Calculated properties

Q: What does hybrid DFT (HSE06) give for TlTaO3 (Fd-3m)?
A: The calculated direct gap E_g^dir is 1.97 eV.

Task: estimate the G0W0 with spin-orbit coupling result for BIBO (BiBO).
Answer: calculated band-gap energy 5.98 eV
As measured, it has a band gap of 4.55 eV (single crystal).